DFT-r2SCAN gives Hf9In4N6 (P-3m1, trigonal) a computed band gap of 0.00 eV.
DFT-r2SCAN predicts that BiTiW (P4/nmm, tetragonal) has a computed band gap of 0.00 eV.
DFT-HSE06 gives xenotime O4PY a computed band gap of 7.83 eV. Experimentally, it has an optical gap of 8.55 eV (powder, 7 K, exciton peak in VUV luminescence excitation spectrum).
r2SCAN+rVV10 predicts that alpha-OPb has a computed band gap of 1.50 eV. In experiments on it, the band gap is 1.94 eV (300 K, optical absorption).